We ran DFT-r2SCAN on the orthorhombic AgBa2Sr(010) surface [Pnma, No. 62] (film thickness 5.5 Å) and found that its vacuum work function is 2.26 eV. When a (100) surface slab of PdSb2Zr (thickness: approx. 8 Å, indexing: ordered cell) is calculated with DFT-HSE06, the vacuum work function is 4.41 eV. We ran DFT-r2SCAN on the orthorhombic GePt4Y(001) surface [Pmma, No. 51] (film thickness 6.8 Å) and found that its vacuum work function is 3.58 eV. When the CuMoO4-III(001) surface (film thickness 11.6 Å) is calculated with DFT-PBEsol (remark: not the ground state), the vacuum work function is 6.43 eV. When a (0001) surface slab of CuZn6Zr2 (thickness: approx. 11 Å, indexing: ordered cell, substitution: Mg for outermost Zn) is calculated with DFT-r2SCAN, the vacuum work function is 4.00 eV. We ran DFT-PBEsol on the (100) surface of SmRhO3 [Pnma] (11.4 Å film) and found that its vacuum work function is 4.50 eV. We ran DFT-PBEsol on the cubic AuCuGaSc(110) surface [F-43m, No. 216] (film thickness 8.9 Å) and found that its vacuum work function is 4.16 eV. When the tetragonal CuGeSiTi(100) surface [P4/nmm, No. 129] (film thickness 3.6 Å) is calculated with DFT-r2SCAN, the vacuum work function is 4.06 eV. When the (100) surface of Mg3Si2 [P43212] (10.4 Å film) is calculated with DFT-PBEsol, the vacuum work function is 3.70 eV. When the orthorhombic GaIn4Te5(010) surface [Immm, No. 71] (film thickness 6.1 Å) is calculated with DFT-r2SCAN, the vacuum work function is 4.41 eV. When the cubic MnMoV2(110) surface [F-43m, No. 216] (film thickness 6.2 Å) is calculated with WC, the vacuum work function is 4.44 eV. When the tetragonal Ag3La5(110) surface [P4/mmm, No. 123] (film thickness 13.3 Å) is calculated with DFT-HSE06, the vacuum work function is 2.81 eV. We ran DFT-PBEsol on a carbon dopant on a hydrogen site in a sheet of ClHLu (1 in every 8 substituted) (remark: doubtful) and found that its vacuum work function is 3.92 eV. When the rock-salt NpS(001) surface (film thickness 10.8 Å) is calculated with DFT-r2SCAN, the vacuum work function is 2.52 eV. When the (100) surface of Zr2TaGe2 [P4/mbm] (6.9 Å film) is calculated with DFT-r2SCAN, the vacuum work function is 3.77 eV. We ran DFT (LDA) on the orthorhombic IrSi(010) surface (film thickness 8.1 Å) and found that its vacuum work function is 4.98 eV. When IrSi (Pnma) is measured, the work function is 5.08 eV (photoemission in UHV). When an antimony dopant on a tantalum site in a sheet of S4Se2TaW2 (1 in every 5 substituted) is calculated with DFT-r2SCAN (remark: doubtful), the vacuum work function is 5.27 eV. We ran DFT-PBEsol on the trigonal AuPdSb2(10-10) surface [P-3m1, No. 164] (film thickness 7.4 Å) and found that its vacuum work function is 4.75 eV. We ran rVV10 on an ultrathin sheet of rhombohedral Ga2S2Te [R-3m, No. 166] (1-layer-thick film) and found that its vacuum work function is 5.44 eV. When the tetragonal Cu2Sc2Zn(100) surface [P4/mbm, No. 127] (film thickness 3.5 Å) is calculated with DFT-PBEsol, the vacuum work function is 3.46 eV. We ran DFT-PBEsol on the rhombohedral CoCu3Ni(11-20) surface [R3m, No. 160] (film thickness 5.0 Å) and found that its vacuum work function is 4.57 eV. We ran vdW-DF-cx on the orthorhombic Ca2MgNi2(100) surface [Immm, No. 71] (film thickness 12.4 Å) and found that its vacuum work function is 3.22 eV. We ran DFT-HSE06 on the monoclinic Ag4AuPd(100) surface [C2/m, No. 12] (film thickness 12.8 Å) (remark: doubtful) and found that its vacuum work function is 4.12 eV. We ran DFT-r2SCAN on the (010) surface of Y3Au4Ga2 [C2/m] (6.8 Å film) and found that its vacuum work function is 4.13 eV.